InGa₂Sb₃ (space group P3m1) by GGA-PBEsol → ρ_calc 5.626 g cm⁻³, mean nearest-neighbour distance 2.671 Å, cell parameter a 4.414 Å, c lattice constant 10.84 Å, average distance from the Sb site to its 4 nearest neighbors 2.707 Å
Si2O3 (space group Cmcm) by rev-vdW-DF2 → ρ_calc 3.210 g cm⁻³, mean nearest-neighbour distance 1.793 Å, cell parameter a 2.631 Å, unit-cell edge length b 11.64 Å, c lattice constant 7.039 Å, mean first-shell distance at the Si site 2.126 Å
CdZnSc4O8 (space group F-43m) by GGA-PBE → ρ_calc 4.483 g cm⁻³, mean nearest-neighbour distance 2.104 Å, cell parameter a 8.961 Å, average distance from the Sc site to its 6 nearest neighbors 2.133 Å
HfPtS₂Se₂ (space group P2/m) by PBE+D3(BJ) → ρ_calc 7.704 g cm⁻³, mean nearest-neighbour distance 2.488 Å, cell parameter a 5.896 Å, unit-cell edge length b 3.661 Å, c lattice constant 5.976 Å, β (conventional cell) 95.55 deg
Ga2NP (space group P3m1) by GGA-PBE → ρ_calc 4.747 g cm⁻³, mean nearest-neighbour distance 2.089 Å, cell parameter a 3.553 Å, c lattice constant 5.902 Å, mean first-shell distance at the Ga site 2.088 Å
BiPO₄ (space group Cmmm) by GGA-PBEsol → ρ_calc 7.275 g cm⁻³, mean nearest-neighbour distance 1.814 Å, cell parameter a 6.879 Å, unit-cell edge length b 7.003 Å, c lattice constant 2.881 Å, average distance from the P site to its 6 nearest neighbors 1.770 Å; vs measured: BiPO4 (P21/m): density 6.323 g/cm³
Zn₃InGaO₆ (space group R3m) by GGA-PBEsol → ρ_calc 6.095 g cm⁻³, mean nearest-neighbour distance 1.975 Å, cell parameter a 3.294 Å, c lattice constant 41.47 Å, average distance from the Ga site to its 5 nearest neighbors 1.930 Å
Rb2AuGaCl6 (space group Fm-3m) by GGA-PBEsol → ρ_calc 4.229 g cm⁻³, mean nearest-neighbour distance 2.660 Å, cell parameter a 10.07 Å, mean first-shell distance at the Cl site 2.407 Å
CuIn₂GeO₆ (space group P6̄m2) by r2SCAN meta-GGA → ρ_calc 6.544 g cm⁻³, mean nearest-neighbour distance 1.948 Å, cell parameter a 3.437 Å, c lattice constant 11.46 Å, average distance from the Cu site to its 5 nearest neighbors 1.976 Å
cubic perovskite CsCdF₃ (space group Pm3̄m) by r2SCAN meta-GGA → ρ_calc 5.597 g cm⁻³, mean nearest-neighbour distance 2.424 Å, cell parameter a 4.476 Å, average distance from the Cd site to its 6 nearest neighbors 2.238 Å; vs measured: density 5.639 g/cm³ (perovskite (cubic), 298 K, X-ray), a = 4.47 Å
TlMnF4 (space group P-43m) by GGA-PBEsol → ρ_calc 4.389 g cm⁻³, mean nearest-neighbour distance 1.957 Å, cell parameter a 5.025 Å, average distance from the Tl site to its 4 nearest neighbors 2.504 Å
NiSi (space group P4/mmm) by GGA-PBEsol → ρ_calc 6.554 g cm⁻³, mean nearest-neighbour distance 2.452 Å, cell parameter a 2.608 Å, c lattice constant 3.233 Å, average distance from the Ni site to its 12 nearest neighbors 2.504 Å; vs measured: NiSi (orthorhombic, Pnma): density 5.97 g/cm³ (calculated from X-ray lattice constants)
Sn₂CGe (space group P3m1) by GGA-PBEsol → ρ_calc 6.153 g cm⁻³, mean nearest-neighbour distance 2.340 Å, cell parameter a 3.908 Å, c lattice constant 13.14 Å, mean first-shell distance at the Sn site 2.382 Å
Cs4CaPb3Br12 (space group Im-3m) by r2SCAN meta-GGA → ρ_calc 4.377 g cm⁻³, mean nearest-neighbour distance 3.166 Å, cell parameter a 11.78 Å, average distance from the Ca site to its 6 nearest neighbors 2.880 Å
WMoPtSi₃ (space group Amm2) by r2SCAN meta-GGA → ρ_calc 10.91 g cm⁻³, mean nearest-neighbour distance 2.561 Å, cell parameter a 4.521 Å, unit-cell edge length b 4.525 Å, c lattice constant 8.321 Å, average distance from the Pt site to its 10 nearest neighbors 2.693 Å
FeCo₂Ni (space group Pmm2) by GGA-PBEsol → ρ_calc 9.155 g cm⁻³, mean nearest-neighbour distance 2.444 Å, cell parameter a 2.449 Å, unit-cell edge length b 4.020 Å, c lattice constant 4.281 Å, average distance from the Ni site to its 12 nearest neighbors 2.461 Å
SnPtS4 (space group P2/m) by PBE+D3(BJ) → ρ_calc 6.105 g cm⁻³, mean nearest-neighbour distance 2.428 Å, cell parameter a 5.301 Å, unit-cell edge length b 3.628 Å, c lattice constant 6.251 Å, β (conventional cell) 90.77 deg
Na₆GeTe (space group Pmmm) by GGA-PBEsol → ρ_calc 1.875 g cm⁻³, mean nearest-neighbour distance 2.918 Å, cell parameter a 5.423 Å, unit-cell edge length b 5.877 Å, c lattice constant 9.398 Å, average distance from the Ge site to its 8 nearest neighbors 3.002 Å
1T-TaS₂ (space group P3̄m1) by PBE+D3(BJ) → ρ_calc 7.317 g cm⁻³, mean nearest-neighbour distance 2.466 Å, cell parameter a 3.330 Å, c lattice constant 5.793 Å, average distance from the Ta site to its 6 nearest neighbors 2.466 Å; vs measured: density 7.1 g/cm³ (1s, pycnometry), a = 3.36, c = 5.9 Å (octahedral coordination)
ZrFePd (space group Imma) by GGA-PBE → ρ_calc 8.682 g cm⁻³, mean nearest-neighbour distance 2.677 Å, cell parameter a 5.016 Å, unit-cell edge length b 5.314 Å, c lattice constant 7.276 Å, average distance from the Zr site to its 16 nearest neighbors 3.059 Å
Fe3CoPd3 (space group Cm) by GGA-PBEsol → ρ_calc 10.10 g cm⁻³, mean nearest-neighbour distance 2.541 Å, cell parameter a 8.387 Å, unit-cell edge length b 3.699 Å, c lattice constant 5.835 Å, β (conventional cell) 97.47 deg
TaWAl6 (space group P4/mmm) by r2SCAN meta-GGA → ρ_calc 7.162 g cm⁻³, mean nearest-neighbour distance 2.703 Å, cell parameter a 3.823 Å, c lattice constant 8.358 Å, average distance from the Ta site to its 12 nearest neighbors 2.803 Å
CoNi₃SiV₃ (space group Pm) by GGA-PBEsol → ρ_calc 7.559 g cm⁻³, mean nearest-neighbour distance 2.378 Å, cell parameter a 4.561 Å, unit-cell edge length b 4.027 Å, c lattice constant 4.978 Å, β (conventional cell) 91.90 deg
Si (space group P6₃/mmc) by GGA-PBEsol → ρ_calc 3.320 g cm⁻³, mean nearest-neighbour distance 2.688 Å, cell parameter a 2.688 Å, c lattice constant 8.979 Å, average distance from the Si site to its 12 nearest neighbors 2.709 Å; vs measured: Si (cubic, Fd-3m): density 2.33 g/cm³ (298 K)